Calculations on C4H8CoO7 [P-1] with r2SCAN+U+rVV10 yield a C24 of -13.9 GPa, a C25 of 3.3 GPa, a C26 of 2.9 GPa, a C34 of -23.0 GPa, a C35 of 7.4 GPa and a C36 of -2.8 GPa.
Calculations on GaPdSc2 [Pmma] with r²SCAN yield a mean Bader atomic volume of scandium of 11.6 Å3, a mean Bader atomic volume of palladium of 26.0 Å3 and a mean Bader atomic volume of gallium of 24.1 Å3.
Calculations on MnMgSe2 [Pna2_1] with r2SCAN+rVV10 yield a separation of the two highest valence bands in the VBM spin channel of 0.00 eV.
Calculations on 193Ir Mössbauer spectroscopy of PdIrLa2P2O2 [P-4m2] with r²SCAN yield an Ir Mössbauer isomer shift with respect to iridium metal of -0.20 mm/s.
Calculations on Sn2Sr3Ge2 [Immm] with r²SCAN yield a Sn 5s orbital occupancy per atom of 1.6, a normalized first moment of the occupied Sn 5s projected density of states about EF of -7.48 eV, a Sn 5p orbital occupancy per atom of 3.4, a normalized first moment of the occupied Sn 5p projected density of states about EF of -2.32 eV, a Ge 4s orbital occupancy per atom of 1.5 and a normalized first moment of the occupied Ge 4s projected density of states about EF of -8.75 eV.
Calculations on SrKP [Pnma] with r2SCAN+rVV10 yield a K 3p orbital occupancy per atom of 6.0, a centroid of the occupied K 3p PDOS (E_VBM = 0) of -14.17 eV, a P 3p orbital occupancy per atom of 4.9 and a centroid of the occupied P 3p PDOS (E_VBM = 0) of -0.46 eV.
With r²SCAN, we obtain for Ti2ZrSe4 [C2/m] a mean local plus induced spin moment per Ti atom of 0.90 Bohr magnetons.
With r²SCAN, we obtain for CoCuSb2 [P-3m1] an interband ε2 at 3 eV of 15 and an interband ε2 at 5 eV of 8.5.
With r2SCAN+rVV10, we obtain for Bi2InLa [P4/mmm] a mean Bader atomic volume of lanthanum of 24.4 Å3, a mean Bader atomic volume of indium of 27.2 Å3 and a mean Bader atomic volume of bismuth of 36.0 Å3.
With r2SCAN+rVV10, we obtain for WTa2Te6 [C2/m] a bulk modulus K of 40 GPa.
Calculations on Zn2AuRh [P4/mmm] with r²SCAN yield an average imaginary part of the interband relative permittivity (800–2500 nm) of 32.
Calculations on AlRh3Sc4 [P4/mmm] with r²SCAN yield an atomic volume of 17.3 Å³/atom.
With r2SCAN+rVV10 shifted to the HSE06 gap, we obtain for C26H34N4O10 [P-1] a n (λ = 589 nm, E at 16° to a) of 1.63, a refractive index at 30° from [001] at a wavelength of 589 nm of 1.78 and an index of refraction at 589 nm along a principal axis tilted 21° from b of 2.00.
With r²SCAN, we obtain for Sc2ZnSi2 [P4/mbm] a magnitude of the Zn quadrupole coupling constant of 2.65 MHz, a frequency of the uppermost Zn NQR line of 0.796 MHz, an EFG Vzz (Si) of -3.40 ×10²¹ V/m² and an EFG asymmetry parameter η at the Si site of 0.16.
Calculations on Ag5MgY6 [Immm] with r²SCAN yield a CIELAB lightness L* of 73, a CIELAB a* of 2, a CIE 1976 b* coordinate of 8 and a metric chroma C*ab of 8.
With r²SCAN, we obtain for GaVTi2C [P4/mmm] a ⟨q_Bader⟩(Ti) of 1.37 e, a ⟨q_Bader⟩(V) of 0.90 e, a ⟨q_Bader⟩(Ga) of -1.38 e and a ⟨q_Bader⟩(C) of -2.25 e.
With r²SCAN, we obtain for BiHP4O12 [P-1] an atomic volume of 12.7 Å³/atom. Measurements on it find a volume of 12.54 Å³/atom (diffraction).
Calculations on Ru3TiBa4O12 [R-3m] with r²SCAN yield a total magnetic moment per atom of 0.00 μB per atom.
With r²SCAN, we obtain for Ga2Ag5Sr2 [P4/mmm] an atomic volume of 22.3 Å³/atom.
Calculations on AgY2Te [Cmcm] with r2SCAN+rVV10 yield an Y 4d orbital occupancy per atom of 2.1, a normalized first moment of the occupied Y 4d projected density of states about EF of -2.29 eV, an Ag 4d orbital occupancy per atom of 9.7, a normalized first moment of the occupied Ag 4d projected density of states about EF of -5.21 eV, a Te 5s orbital occupancy per atom of 1.6 and a normalized first moment of the occupied Te 5s projected density of states about EF of -12.47 eV.
Calculations on Au3Rb6BrCl2 [C2/m] with r2SCAN+rVV10 yield a Rb 4p orbital occupancy per atom of 6.0, a centroid of the occupied Rb 4p PDOS (E_VBM = 0) of -9.87 eV, an Au 5d orbital occupancy per atom of 10, a centroid of the occupied Au 5d PDOS (E_VBM = 0) of -1.16 eV, a Br 4p orbital occupancy per atom of 5.8 and a centroid of the occupied Br 4p PDOS (E_VBM = 0) of -1.65 eV.
Calculations on RuCoSrP2 [I-4m2] with r²SCAN yield an interband ε2 at 3 eV of 8.6 and an interband ε2 at 5 eV of 5.6.
With r²SCAN, we obtain for KNa3Pa2S6 [C2/m] a Pa spin moment magnitude (with SOC) of 0.80 Bohr magnetons.
Calculations on BaCu8P4 [I4/m] with r²SCAN yield an unscreened Drude ħω_p of 3.43 eV, a smallest principal Drude plasma energy ħω_p of 2.76 eV, a lowest plasmon energy ħω_pl of 14.61 eV, a solar absorptance αs (opaque) of 56 %, a light transmittance τv of a 10 nm layer of 35 % and a hyperbolic bandwidth of 0.00 eV.